Simulation summary

Task: estimate the DFT-r2SCAN result for Co2TiSi (Fm-3m).
Answer: volume 11.7 Å³ per atom

Task: estimate the DFT-r2SCAN result for Co1 Ge2 La1 Mn1 (I$\bar{4}$m2, #119).
Answer: volume 18.4 Å³ per atom

Task: estimate the DFT-r2SCAN result for Al1 Bi1 Cd1 Te1 (R3m, #160).
Answer: volume 33.6 Å³ per atom

Q: What does DFT-r2SCAN give for As1 Mn1 Ni1 (P6$_3$/mmc, #194)?
A: The volume is 14.4 Å³ per atom.

Task: estimate the DFT-r2SCAN result for Ba3Rh9Zn2In4 (Cmmm).
Answer: volume 20.2 Å³ per atom

Task: estimate the DFT-r2SCAN result for Ca1 Co1 F6 Li1 (P$\bar{3}$1c, #163) (spin-restricted).
Answer: volume 11.1 Å³ per atom

Q: What does DFT-r2SCAN give for Ba1 H3 Na1 (Imma, #74)?
A: The volume is 15.9 Å³ per atom.

Task: estimate the r2SCAN+rVV10 result for Cr1 O6 Ti1 V2 (R3, #146).
Answer: volume 10.0 Å³ per atom

Q: What does r2SCAN+U+rVV10 give for GaVCl3 (Cmcm)?
A: The volume is 24.7 Å³ per atom.

Q: What does r2SCAN+U give for Ba1 Fe1 O2 (Fmm2, #42)?
A: The volume is 16.8 Å³ per atom.

Task: estimate the DFT-r2SCAN result for Al2 Ba1 Se4 (Cccm, #66).
Answer: volume 29.3 Å³ per atom

Q: What does DFT-r2SCAN give for Ir15 U3 Zr2 (P4/mmm, #123)?
A: The volume is 15.9 Å³ per atom.

Task: estimate the DFT-r2SCAN result for As3 Ba2 F1 Mn2 (Imm2, #44).
Answer: volume 23.8 Å³ per atom

Q: What does r2SCAN+U give for Ba1 Mn1 O6 Sr1 W1 (F$\bar{4}$3m, #216)?
A: The volume is 13.5 Å³ per atom.

Q: What does r2SCAN+rVV10 give for famatinite-type Cu$_3$SbSe$_4$?
A: The volume is 22.3 Å³ per atom.
Measurements on it find a volume of 22.59 Å³/atom (diffraction).

Q: What does r2SCAN+rVV10 give for KNbS2 (P63/mmc)?
A: The volume is 19.8 Å³ per atom.
In the lab, it shows a volume of 19.65 Å³/atom (diffraction).

Q: What does DFT-r2SCAN give for praseodymium(III) oxide (P6$_3$/mmc, #194)?
A: The volume is 16.3 Å³ per atom.
Experiment gives Pr2O3 (P321) a volume of 15.40 Å³/atom (diffraction).

Task: estimate the DFT-r2SCAN result for Cu1 Ga3 Yb1 (C2/m, #12).
Answer: volume 17.8 Å³ per atom
Measurements on it find a volume of 18.91 Å³/atom (296 K, diffraction).

Task: estimate the DFT-r2SCAN result for RbCuZrTe3 (Cmcm).
Answer: volume 31.2 Å³ per atom

Q: What does DFT-PBE give for Al8 Ni4 Y1 (I4/mmm, #139)?
A: The volume is 14.5 Å³ per atom.

Q: What does r2SCAN+U+rVV10 give for MgMnCl4 (R-3m)?
A: The volume is 22.5 Å³ per atom.

Task: estimate the DFT-r2SCAN result for LiNb2Ir2Al2 (P-4m2).
Answer: volume 16.1 Å³ per atom

Q: What does DFT-r2SCAN give for lanthanum zirconate (Fd$\bar{3}$m, #227)?
A: The volume is 14.4 Å³ per atom.
Measurements on La2Zr2O7 (Fd-3m) find a volume of 14.26 Å³/atom (diffraction).

Q: What does r2SCAN+U give for Cs3Ni2AsO2(AsO4)2 (P1)?
A: The volume is 18.4 Å³ per atom.

Q: What does DFT-r2SCAN give for B1 Nb1 Re1 Ta1 (Amm2, #38)?
A: The volume is 13.8 Å³ per atom.

Task: estimate the r2SCAN+rVV10 result for Ca2P2Se6 (P21/c).
Answer: volume 24.7 Å³ per atom
When Ca2P2Se6 (P21/c) is measured, the volume is 24.90 Å³/atom (diffraction).

Task: estimate the DFT-r2SCAN result for MgReC2 (P63/mmc).
Answer: volume 10.4 Å³ per atom

Q: What does r2SCAN+U+rVV10 give for ZnMoCl4 (C2/m)?
A: The volume is 24.9 Å³ per atom.

Q: What does DFT-r2SCAN give for LiBa2InO4 (I-4)?
A: The volume is 16.8 Å³ per atom.

Task: estimate the DFT-PBE result for MgPt2Cu (Fm-3m).
Answer: volume 14.7 Å³ per atom

Task: estimate the DFT-r2SCAN result for Bi6 Gd1 Te2 (P$\bar{3}$m1, #164).
Answer: volume 36.0 Å³ per atom

Q: What does DFT-r2SCAN give for KNaO (P4/nmm)?
A: The volume is 16.1 Å³ per atom.